Calculated properties

1. Ba4BiSbO8 [Cmmm]: GW (G₀W₀@r²SCAN) calculated smallest valence-to-conduction band gap at the same k-point 3.520 eV
2. Mg3CdTeS3 [R3m], +0.5% uniaxial strain along [11-20]: r²SCAN50 calculated smallest valence-to-conduction band gap at the same k-point 4.901 eV
3. rhombohedral β-CuCNS, +2% uniaxial strain along [11-20]: hybrid DFT (HSE06) calculated smallest valence-to-conduction band gap at the same k-point 3.723 eV [experimental value: CuCNS (rhombohedral beta-CuCNS, R3m): smallest direct gap 3.84 eV (film, UV-vis absorption)]
4. Rb2Ag2SeTe [P-6m2], on the lattice of K2Ag2SeTe: DFT (LDA) calculated smallest valence-to-conduction band gap at the same k-point 0.209 eV